Simulation summary

Task: estimate the MS2 result for SrMg2Pt4Si4 (I-42m) (at 5 GPa).
Answer: density of states N(E) averaged over approximately EF ± 0.4 eV 0.274 states/eV per atom

Task: estimate the hybrid DFT (HSE06) result for AuSnSb (P-43m, no. 215) (remark: doubtful).
Answer: density of states N(E) averaged over approximately EF ± 0.4 eV 0.368 states/eV per atom

Q: What does hybrid DFT (HSE06) give for V2GaB (P63/mmc)?
A: The lowest optical phonon frequency at Γ (imaginary shown as negative) is 97.80 cm⁻¹.

Q: What does DSH give for WS2 (P-6m2, no. 187)?
A: The calculated band gap Eg is 1.84 eV.
Experimentally, WS2 (P-6m2) has an optical gap of 2.02 eV (film, 1 layer, photoluminescence band centre).